DFT results

With DFT-PBEsol, we obtain for Ru3Ir2Ni2 (No. 166) a density of states within about 0.2 eV of the Fermi energy of 1.259 states/eV per atom.
With DFT-PBEsol, we obtain for UFeS3 (No. 63) a density of states within about 0.2 eV of the Fermi energy of 1.320 states/eV per atom, a spin polarization P close to the Fermi level of 87.02 % and a max. atomic spin moment ms of 1.623 Bohr magnetons.
Calculations on VRu3 (No. 194) (+5.4% shear deformation between [0001] and [11-20]) with MS1 yield a density of states within about 0.2 eV of the Fermi energy of 1.270 states/eV per atom.
As measured, unstrained UAsTe (I4/mmm) has an ordered moment of 1.59 μB (for U, at liquid helium temperature, by neutron diffraction). With HISS, we obtain for UAsTe (No. 129) (+4.5% (001) biaxial strain, out-of-plane dimension fixed) a density of states within about 0.2 eV of the Fermi energy of 0.236 states/eV per atom, a spin polarization P close to the Fermi level of 25.25 %, a max. atomic spin moment ms of 2.012 Bohr magnetons, a ΔE vs. the undeformed cell of 56.06 meV per atom and an average in-plane stress (tensile positive) of 7.134 GPa.
With DFT-HSE06, we obtain for TaNi2Al5 (I4/mmm) a density of states within about 0.2 eV of the Fermi energy of 0.201 states/eV per atom.
Calculations on VTaMnGe (F-43m) with DFT (LDA) yield a density of states within about 0.2 eV of the Fermi energy of 1.227 states/eV per atom and a Fermi-surface average of vF of 2.500 10⁵ m/s.
Calculations on FeIr3Ga2 (No. 123) (+2% (110) biaxial strain, out-of-plane dimension fixed) with DFT-r2SCAN yield a density of states within about 0.2 eV of the Fermi energy of 0.300 states/eV per atom, a spin polarization P close to the Fermi level of -28.92 % and a max. atomic spin moment ms of 3.384 Bohr magnetons.
With DFT-r2SCAN, we obtain for Ba3N (No. 67) a density of states within about 0.2 eV of the Fermi energy of 1.028 states/eV per atom.
With DFT (LDA), we obtain for Mn5Fe2Co3 (No. 123) (+2% (100) biaxial strain) (remark: doubtful: the average over energy may be far from the value at the Fermi level itself, and can even change the other way) a density of states within about 0.2 eV of the Fermi energy of 1.007 states/eV per atom.
Calculations on MnFe2MgN (P4/mmm) (+2% biaxial strain in the (001) plane, other dimensions held) with WC yield a density of states within about 0.2 eV of the Fermi energy of 0.814 states/eV per atom, a spin polarization P close to the Fermi level of -37.27 % and a max. atomic spin moment ms of 1.583 Bohr magnetons.
With DFT-PBEsol, we obtain for Pt2In3 (No. 164) (-3% [0001] uniaxial strain) a density of states within about 0.2 eV of the Fermi energy of 0.239 states/eV per atom and a uniaxial normal stress (compression negative) of -4.969 GPa.
With DFT-PBEsol, we obtain for ordered Ba0.5Sr0.5PtSn3 (No. 38) (remark: doubtful) a density of states within about 0.2 eV of the Fermi energy of 0.404 states/eV per atom.
With DFT-HSE06, we obtain for Mn4Co2PdNi (No. 38) a density of states within about 0.2 eV of the Fermi energy of 0.379 states/eV per atom, a spin polarization P close to the Fermi level of -44.39 % and a max. atomic spin moment ms of 3.798 Bohr magnetons.
With WC, we obtain for Au3Ga2 (No. 164) a density of states within about 0.2 eV of the Fermi energy of 0.299 states/eV per atom.
Calculations on Ir2Ga2Ge (P-3m1) with DFT-r2SCAN yield a density of states within about 0.2 eV of the Fermi energy of 0.346 states/eV per atom.
Calculations on W3Ta7 (No. 12) (same cell size and shape as Nb3Ta7) with BEEF-vdW yield a density of states within about 0.2 eV of the Fermi energy of 1.041 states/eV per atom.
Calculations on Mn3Sb (No. 63) (same cell size and shape as Mn3As) with DFT-r2SCAN yield a density of states within about 0.2 eV of the Fermi energy of 0.642 states/eV per atom, a spin polarization P close to the Fermi level of -25.67 % and a max. atomic spin moment ms of 3.753 Bohr magnetons.
With optPBE-vdW, we obtain for CoCuSb (No. 216) a density of states within about 0.2 eV of the Fermi energy of 0.973 states/eV per atom, a Fermi-surface average of vF of 4.242 10⁵ m/s, a single-crystal elastic constant C11 of 98.46 GPa, a single-crystal elastic constant C12 of 104.0 GPa and a single-crystal elastic constant C44 of 15.71 GPa.
Calculations on Al3Sb2Se (No. 71) with DFT-PBEsol yield a density of states within about 0.2 eV of the Fermi energy of 0.269 states/eV per atom, a GH of 39.83 GPa, a Hill Young's modulus EH of 100.6 GPa, a Poisson's ratio (Hill) of 0.263, a longitudinal acoustic velocity (polycrystalline average) of 4.918 km s⁻¹ and a speed of sound (shear waves, polycrystal) of 2.788 km s⁻¹.
Calculations on CaLa2Zn6 (No. 191) with LDA+SOC yield a density of states within about 0.2 eV of the Fermi energy of 0.730 states/eV per atom.
With DFT-PBEsol, we obtain for La2FeIr4Ge3 (No. 115) (remark: not the ground state) a density of states within about 0.2 eV of the Fermi energy of 0.603 states/eV per atom, a spin polarization P close to the Fermi level of -17.04 %, a GH of 58.91 GPa, a Hill Young's modulus EH of 158.0 GPa, a single-crystal elastic constant C11 of 239.2 GPa and a single-crystal elastic constant C12 of 121.8 GPa.
With DFT-r2SCAN, we obtain for ErZrBi (No. 129) (pressure: 3 GPa) (remark: doubtful) a density of states within about 0.2 eV of the Fermi energy of 2.135 states/eV per atom.
Calculations on Hf4NbN4 (No. 87) (pressure: 20 GPa) with DFT-r2SCAN yield a density of states within about 0.2 eV of the Fermi energy of 0.282 states/eV per atom.
With DFT-r2SCAN, we obtain for Sr2LaWO6 (No. 12) (-1% (001) biaxial strain) a density of states within about 0.2 eV of the Fermi energy of 0.432 states/eV per atom, a ΔE vs. the undeformed cell of 1.555 meV per atom and an average in-plane stress (tensile positive) of -1.612 GPa.
With DFT-HSE06, we obtain for Sc4ZrNi5 (P4/mmm) a density of states within about 0.2 eV of the Fermi energy of 0.441 states/eV per atom.
Calculations on Fe2CoPt2Ni3 (Pmmm) (-2.25% uniaxial strain along [100]) with DFT (LDA) yield a density of states within about 0.2 eV of the Fermi energy of 0.798 states/eV per atom, a spin polarization P close to the Fermi level of -40.84 % and a max. atomic spin moment ms of 2.836 Bohr magnetons.
Calculations on ZrPd2PtSi4 (No. 6) with TPSS yield a density of states within about 0.2 eV of the Fermi energy of 0.400 states/eV per atom.
Calculations on ordered Sn0.5Si0.5C (No. 25) with rev-vdW-DF2 yield a density of states within about 0.2 eV of the Fermi energy of 0.336 states/eV per atom and a Fermi-surface average of vF of 6.467 10⁵ m/s.
With GFN1-xTB (tight binding), we obtain for WNb2S6 (No. 187) (remark: doubtful: it relaxed to a cell whose proportions differ from the given one's by over 8%) a density of states within about 0.2 eV of the Fermi energy of 0.562 states/eV per atom.
With DFT-PBEsol, we obtain for Ag7In3 (No. 12) (remark: doubtful) a density of states within about 0.2 eV of the Fermi energy of 0.252 states/eV per atom.
With vdW-DF3-opt1, we obtain for CaLa2CoBi (No. 74) a density of states within about 0.2 eV of the Fermi energy of 0.697 states/eV per atom.
With DFT (LDA), we obtain for V2CrMo (No. 123) a density of states within about 0.2 eV of the Fermi energy of 0.749 states/eV per atom, a Fermi-surface average of vF of 5.679 10⁵ m/s, a GH of 78.28 GPa, a Hill Young's modulus EH of 213.1 GPa, a single-crystal elastic constant C11 of 354.2 GPa and a single-crystal elastic constant C12 of 248.7 GPa.